formula	space group	system	method	remark	result	experimental value
beta-Ga2O3	#12	(1 0 0)-oriented surface, film 5.9 angstroms in thickness	LDA	-	surface energy γ 0.70 J m⁻²	-
monoclinic BiSbTe3	#8	-	SevenNet-0+D3(BJ) (machine-learned potential)	-	lowest Γ-point phonon frequency excluding acoustic modes (imaginary reported as negative) 27.77 cm⁻¹	-
orthorhombic ZrTiAl2Sb2	#22	As substitutional on Sb (AsSb), 8.33% As-doped	rev-vdW-DF2	-	average DOS within approximately ±0.4 eV of the Fermi level 0.470 states/eV per atom	-
InSb	-	neutral Sb-on-In antisite defect (SbIn), 32 atoms per supercell	r2SCAN	-	net spin magnetic moment per cell 0.013 μB; largest local spin magnetic moment μ_spin 0.001 μB	-
rhombohedral Ga2Al3As4Sb	#160	-	PBEsol	doubtful: the gap is so narrow that the bands may be crossed or inverted	calculated band-gap energy 0.14 eV	-
T′-La2CuO4	-	(1 0 0)-oriented surface, film 4.0 angstroms in thickness	MACE-MPA-0 (machine-learned potential)	-	surface energy γ 0.87 J m⁻²	-
pyrite-type CdSe2	Pa-3	(001) surface, 6.7 Å film	PBE	-	avg. NN distance r_NN 2.519 Å; film thickness t from the outermost nuclear positions 5.010 Å; separation of the closest pair of atoms 2.410 Å	-
tetragonal MgHgS2	#123	(1 1 0)-oriented surface, film 13.6 angstroms in thickness	PBE	-	surface energy γ 0.23 J m⁻²	-
GaTe	-	neutral Te vacancy in a sheet, 36-atom cell, Te-rich	RPBE	doubtful: it includes the strain energy of another functional's geometry	formation energy E_f 2.30 eV	-
rhombohedral Bi2Te3	#166	-	PBEsol	-	calculated band-gap energy 0.21 eV	band gap 0.13 eV (tetradymite-type, 300 K)
orthorhombic TiSiO4	#65	(0 1 0)-oriented surface, film 15.9 angstroms in thickness	HSE06	-	IP 8.59 eV	-
orthorhombic MgCoO2	#31	(1 0 0)-oriented surface, film 8.2 angstroms in thickness	r2SCAN	not the ground state	conduction band minimum below the vacuum level 3.10 eV	-
cubic PdCd3	#221	-	PBE	-	average Fermi velocity 11.68 10⁵ m/s	-
Na2Te	Fm-3m	(111) surface, 12.3 Å film	PBE0@PBE	-	IP 5.03 eV	-
cubic NbC	#216	-	SCAN	doubtful: it includes the strain energy of another functional's geometry	heat of formation -0.13 eV per atom	NbC (Fm-3m): formation enthalpy -138 kJ/mol (298 K)
trigonal Al4Te2SeS	#156	Sn substitutional on Al (SnAl) (site 2 of 4), 1 out of 16	PBEsol	doubtful	net spin magnetic moment per cell 0.000 μB; largest local spin magnetic moment μ_spin 0.000 μB	-
pretulite (ScPO4)	-	-	PBEsol	-	unit-cell edge length a 6.587 Å; cell length c 5.779 Å; calculated density 3.706 g cm⁻³; avg. NN distance r_NN 1.647 Å; separation of the closest pair of atoms 1.546 Å	a = 6.574, c = 5.791 Å (zircon), density 3.7 g/cm³ (tetragonal)
WO2F2	-	ultrathin sheet	PBEsol	-	IP 8.72 eV	-
orthorhombic ZnBi	#61	(0 0 1)-oriented surface, film 12.7 angstroms in thickness	PBE	doubtful	workfunction 4.02 eV	-
hexagonal MoN	#194	W substitutional on Mo (WMo) (site 2 of 2), 1 out of 16	LDA (VWN)	-	average DOS within approximately ±0.4 eV of the Fermi level 0.417 states/eV per atom	-
CuCrS2	R3m	-	r2SCAN	-	largest local spin magnetic moment μ_spin 3.047 μB	ordered moment 2.37 μB (for Cr, by neutron diffraction)
2H-WSSe	-	-	HSE06	-	calculated band-gap energy 1.32 eV	WSSe (P3m1): optical gap 1.89 eV (film, 1 layer, 4 K, reflectance contrast and photoluminescence)
AlB3P4	-	ultrathin sheet	PET-OMat-S+D3(BJ) (machine-learned potential)	doubtful: the cell and its end members may not have kept one structure	mixing energy relative to isostructural BP and AlP sheets 210.6 meV atom⁻¹	-
orthorhombic LaSbO4	#60	(0 1 0)-oriented surface, film 19.4 angstroms in thickness	HSE06@PBE	-	IP 6.49 eV	-
L12 Ni3Ga	-	-	PET-OMat-S (machine-learned potential)	-	volume per atom 11.4 Å³/atom	-
rock-salt InSe	Fm-3m	-	PBE	-	unit-cell edge length a 5.921 Å; calculated density 6.201 g cm⁻³; avg. NN distance r_NN 2.961 Å; average bond length from Se to its 6 closest atoms 2.961 Å	InSe (phase not stated): density 5.55 g/cm³
EuS	Fm-3m	(001) surface, 11.4 Å film	LDA	-	largest local spin magnetic moment μ_spin 6.745 μB	-
rhombohedral In2GaAl2N5	#160	neutral In-on-Al antisite defect (InAl) (site 1 of 2), relative to the pure elements, supercell of 30 atoms	PBE	doubtful: it includes the strain energy of another functional's geometry	formation energy E_f 2.92 eV	-
cubic Ti3AlN4	#215	neutral Ti-on-Al antisite defect (TiAl), 32 atoms per supercell	r2SCAN	-	average DOS within approximately ±0.4 eV of the Fermi level 0.444 states/eV per atom	-
tetragonal NaKHCl	#119	-	PBEsol	-	heat of formation -1.00 eV per atom	-
tetragonal Li4NF	#88	(0 0 1)-oriented surface, film 7.4 angstroms in thickness	LAK	-	calculated lowest direct bandgap 1.048 eV	-
hexagonal Al4P2S3	#187	(11-20)-oriented surface, film 15.1 angstroms in thickness	vdW-DF-cx	doubtful: it includes the strain energy of another functional's geometry	surface energy γ 0.85 J m⁻²	-